First-principles data

Crystal & Symmetry & Case & Method & Volume per atom [Å³/atom] & measured \\
\hline
Co6O7 & R-3m & - & r²SCAN+U+rVV10 & 9 & - \\
Ac2BaGeSe2 & P-3m1 & - & r²SCAN+rVV10 & 34 & - \\
AsMo3Te3 & R-3 & spin-unpolarized & r²SCAN & 25 & - \\
F2Ge3Se5 & P21 & - & HSE06+D3 & 24 & - \\
C4Hf2ScTa & R-3m & - & r²SCAN & 12 & - \\
langasite-type Ca3Ga2Ge4O14 & - & - & r²SCAN & 12 & - \\
AlZr3Si2Se2S & Pmmn & - & r²SCAN & 18 & - \\
Gd16O39Si8 & P1 & - & r²SCAN & 13 & - \\
AuNTi2 MAX phase & - & - & r²SCAN & 13 & - \\
epsilon-Bi2O3 & - & - & r²SCAN+rVV10 & 17 & volume = 17.62 Å³/atom (293 K, diffraction) \\
O18TeTl6W2 & P321 & - & r²SCAN+rVV10 & 13 & - \\
(COS)3(CO2)14 & P1 & - & r²SCAN+rVV10 & 15 & - \\
As2MgO4 & P42/mbc & - & r²SCAN+U & 14 & - \\
Na2Sn2O3 & I213 & - & r²SCAN+rVV10 & 16 & - \\
Ru4Si3Ti & Im-3m & - & r²SCAN & 13 & - \\
TaS2Br2 & Fddd & - & r²SCAN & 25 & - \\